formula	space group	case	method	remark	result	observed
rock-salt titanium nitride	-	-	optB86b-vdW	-	net spin moment 0.0 Bohr magnetons per atom	-
MgVO₃	No. 148	(101̄4) face	r²SCAN	-	surface energy 1.1 J/m2	-
Tl2Mg2S5	P-3m1	-	r²SCAN+rVV10	-	mass per unit volume 4.98 g/cm^3; energy relative to competing phases 66 meV per atom; cohesive energy Ec 3.47 eV/atom	-
AgTe₃	No. 229	(100) face, sites: 1	RPA, on RPBE's structures	-	adsorption energy of OOH in the random phase approximation 4.49 eV	-
tritin octafluoride (Sn₃F₈)	No. 14	-	HSE06	-	computed band gap 4.5 eV	-
CeNi2Si2	I4/mmm	(112) surface	r²SCAN	-	surface energy 1.6 J/m2	-
Y₁₂Ni₆Bi	No. 204	(100) face	RPBE	-	DFT-RPBE adsorption energy Ead of molecularly adsorbed N₂ -2.40 eV	-
ZrZnGa₂	No. 123	-	r²SCAN	-	shear modulus 72 GPa; Young's modulus (Y) 178 GPa	-
gamma-TiCu	P4/nmm	(101) surface	r²SCAN	-	surface energy 2.3 J/m2	-
MgSi₁₆O₃₂	No. 10	-	r²SCAN	-	bulk modulus B0 20 GPa	-
MnFe₁₄Rh	No. 65	-	r²SCAN	-	net spin moment 2.7 Bohr magnetons per atom	-
V₂FeB₂	No. 127	neutral missing Fe atom, Fe-rich	r²SCAN	-	formation energy 2.7 eV	-
YHfN₂	No. 166	(101̄4) face	RPBE	-	ΔE_H (RPBE) -0.126 eV	-
Ti₈O₁₃	No. 148	-	r²SCAN	-	average volume per atom 11 A^3/atom	-
FePd₇	No. 139	-	r²SCAN	-	average volume per atom 15 A^3/atom	-
Cs₃TbF₆	No. 225	-	r²SCAN+rVV10	-	mass per unit volume 4.63 g/cm^3; energy relative to competing phases 52 meV per atom	-
Sr₂Bi₂O₅	No. 11	-	HSE06	-	average volume per atom 19 A^3/atom	-
BaCu₂GeSe₄	No. 152	-	HSE06	-	computed direct band gap 1.61 eV	optical gap = 1.91 eV (at an unstated temperature)
ordered Sr₀.₂₅Ca₀.₇₅TiO₃	No. 6	(001) face	r²SCAN	-	surface energy 1.2 J/m2	-
In3GaO6	Ia-3	interstitial H	a hydrogen-like model (on r²SCAN's band mass)	a hydrogen-like estimate	donor level below the CBM 0.02 eV; ionization energy of the deepest defect level, measured from the nearer band edge 0.02 eV	-
Sc3MgC	Pm-3m	(211) surface	r²SCAN	-	surface energy 1.6 J/m2	-
ScMnPt₂	No. 139	-	r²SCAN	-	bulk modulus B0 160 GPa	-
mullite-type Bi₂Fe₄O₉	-	-	HSE06	-	computed band gap 3.6 eV	band gap = 2.1 eV (approximate value)
ZnZr6N4	Cmcm	interstitial He	r²SCAN	-	interstitial helium binding energy -2.86 eV; volume occupied by a single inserted He atom 4.3 Å³; M_tot(host cell + one He atom) − M_tot(host cell) 0.00 μ_B	-